Q: What does DFT-LDA give for ordered Mg0.5Zn0.5O in P3m1, trigonal (ε_biax = -1.5% in the (0001) plane)?
A: The ΔE vs. the undeformed cell is 3.684 meV per atom and the mean in-plane stress (negative in compression) is -3.301 GPa.

Q: What does DFT (PBEsol) give for B4 P1 Sb3 in P-43m, cubic?
A: The electron effective mass m* is 0.32 m_0.

Q: What does SCAN give for Cu (at 1.5 gigapascals)?
A: The N(E) within ~0.2 eV of E_F is 0.284 states/eV per atom and the average electron speed at the Fermi level is 11.45 10⁵ m/s.

Q: What does WC give for ordered KLiTe0.5S0.5 in Imma, orthorhombic?
A: The electron effective mass m* is 0.28 m_0.

Q: What does PBE+SOC give for Ag (+4.5% [001]/[110] shear strain)?
A: The N(E) within ~0.2 eV of E_F is 0.265 states/eV per atom, the average electron speed at the Fermi level is 14.20 10⁵ m/s and the shear stress σ_s is 1.732 GPa.

Q: What does PBE+D3 give for Hg1 Na2 O2 in I4/mmm, tetragonal?
A: The electron effective mass m* is 0.53 m_0.

Measurements on ZnO (P63mc) find a highest zone-centre phonon of 551.7 cm⁻¹ (single crystal, 10 K, inelastic neutron scattering).
Task: estimate the PET-OMat-S+D3(BJ) (machine-learned potential) result for B3 ZnO (remark: without LO-TO splitting).
Answer: highest-frequency Γ mode without LO–TO splitting 378 cm-1

Task: estimate the LDA (VWN) result for ordered Ge0.5Si0.5C in P-6m2, hexagonal (+2.25% [11-20]/[0001] shear strain).
Answer: theoretical smallest direct gap 1.512 eV

Q: What does DFT (PBEsol) give for Ge1 Mg1 O2 in R-3m, rhombohedral?
A: The lowest zone-center optical phonon frequency (negative if imaginary) is -100.2 cm-1, the orientationally averaged electronic relative permittivity ε_r,∞ is 6.551 and the isotropically averaged refractive index n(λ → ∞) is 2.559.

Task: estimate the DFT (PBEsol) result for Pb1 S1 Se1 Sn1 in R3m, rhombohedral.
Answer: C44 50.57 GPa, Poisson's ratio (Voigt–Reuss–Hill average) 0.263, v_L (polycrystal) 3.784 km s⁻¹, polycrystalline transverse sound velocity 2.145 km s⁻¹ and Debye temperature from elastic constants 239.7 K

Task: estimate the PET-OMat-S (machine-learned potential) result for RhPtCu2 in P4/mmm.
Answer: lowest zone-center optical phonon frequency (negative if imaginary) 113.0 cm-1

Q: What does PET-OMAD-S (machine-learned potential) give for sudburyite (PdSb)?
A: The G_H is 28.88 GPa, the aggregate Young's modulus Y (VRH) is 79.78 GPa, the C11 is 139.0 GPa, the C12 is 102.2 GPa, the C13 is 90.38 GPa and the C33 is 164.9 GPa.